Computed values

Within Stillinger-Weber (force field), zincblende CdSe (remark: without LO-TO splitting) is found to have a top zone-centre optical mode of 260 cm^-1. When it is measured, the zone-centre TO phonon is 169 cm⁻¹ (zincblende, 300 K).

Within DFT-PBE, tetragonal Fe₂CoPd intermetallic [I4/mmm] is found to have a volume of 12.7 Å³/atom.

rocksalt ZrN [Fm-3m] was studied in DFT-PBE, where its volume equals 12.0 Å³/atom. As measured, it has a volume of 11.99 Å³/atom (diffraction).

Within DFT-PBEsol, rhombohedral yttrium nickel bismuth antimonide Y₂Ni₂BiSb [R3m] (+3% biaxial strain in the (0001) plane) is found to have a volume of 21.9 Å³/atom.